Computed values

Task: estimate the LDA result for orthorhombic Ni7MnMg4 (space group Cmm2, orthorhombic) (closely spaced dopants).
Answer: DOS near EF (about ±0.4 eV) 0.876 states/eV per atom and maximum site-projected spin moment 2.630 μB

Task: estimate the HSE06 result for a neutral native La interstitial (La_{i}) in tetragonal LaN2 (space group I4/mmm, tetragonal) (24-atom simulation cell).
Answer: DOS near EF (about ±0.4 eV) 0.340 states/eV per atom

Q: What does PBEsol give for a neutral vacancy on the W sublattice (v_{W}) in cubic FeWV2 (space group Fm-3m, cubic) (32-atom simulation cell) (remark: doubtful: the average over energy may be far from the value at the Fermi level itself, and can even change the other way)?
A: The DOS near EF (about ±0.4 eV) is 0.804 states/eV per atom.

Q: What does HISS give for the hexagonal ZnBa (11-20) surface (space group P63/mmc, hexagonal) (thickness t = 11.5 Å)?
A: The DOS near EF (about ±0.2 eV) is 0.667 states/eV per atom.

Task: estimate the PBEsol+DMFT result for the rhombohedral Cu2Ag2Co3 (11-20) surface (space group R3m, rhombohedral) (thickness t = 3.9 Å).
Answer: highest long-lived on-site d-electron moment in the paramagnetic (PM) phase 1.623 μB, largest instantaneous d-shell moment m_inst 1.839 μB and quasiparticle mass enhancement 4.537

Q: What does GW (G₀W₀@r2SCAN) give for a neutral Cd-on-Zn antisite defect (Cd_{Zn}) (site 2 of 2) in trigonal Zn4CdMgO6 (space group P3, trigonal) (36-atom simulation cell)?
A: The calculated largest gap near EF is 1.857 eV and the calculated energy separation between the highest filled and lowest empty states is 1.857 eV.

Task: estimate the HSEsol result for a neutral vacancy on the La sublattice (V_{La}) in tetragonal NiLaGeN (space group P4/nmm, tetragonal) (32-atom simulation cell).
Answer: DOS near EF (about ±0.4 eV) 0.294 states/eV per atom

Q: What does PET-OMat-S (machine-learned potential) give for tetragonal Al2SrTe4 (space group P4/nbm, tetragonal)?
A: The bulk modulus is 22 GPa.

Q: What does r²SCAN give for the rhombohedral Ni5PdCo (11-20) surface (space group R3m, rhombohedral) (thickness t = 6.3 Å)?
A: The work function is 4.4 eV.

Q: What does SOGGA give for a neutral vacancy on the Ti sublattice (V_{Ti}) (site 7 of 9) in orthorhombic Ti13Si3 (space group Pmm2, orthorhombic) (supercell size: 32 atoms, chemical potential limit: Si-rich) (remark: doubtful: it includes the strain energy of another functional's geometry)?
A: The formation energy E_f is 1.5 eV.

Q: What does HSE06@PBE give for a nanosheet of ε-indium(II) selenide (3 ML)?
A: The CBM depth below vacuum is 4.4 eV.
Experimentally, InSe (layered, R3m) has an electron affinity of 4.45 eV (few layers).

Q: What does HISS give for orthorhombic TaZr2CrC4 (space group Cmmm, orthorhombic)?
A: The DOS near EF (about ±0.4 eV) is 0.097 states/eV per atom, the electron spin polarization in an energy window around EF is 11.94 % and the maximum site-projected spin moment is 2.768 μB.

Task: estimate the PBEsol+D3(BJ) result for a neutral vacancy on the Ga sublattice (V_{Ga}) (site 5 of 5) in monoclinic AlGa5NP5 (space group Pm, monoclinic) (24-atom simulation cell) (remark: doubtful).
Answer: net magnetic moment of the simulation cell (spin only) 0.988 μB

Q: What does r²SCAN give for the MnP-type platinum monogermanide (110) surface (thickness t = 4.7 Å)?
A: The DOS near EF (about ±0.2 eV) is 0.384 states/eV per atom.

Q: What does PBEsol give for a neutral native Al interstitial (Al_{i}) in orthorhombic Al5CuPtSr (space group Imm2, orthorhombic) (32-atom supercell, referenced to the pure elements)?
A: The formation energy E_f is 2.0 eV.

Q: What does AM05 give for tetragonal Zn2HgSSe2 (space group I-4m2, tetragonal) (remark: without LO-TO splitting)?
A: The highest-frequency Γ mode without LO–TO splitting is 290 cm⁻¹.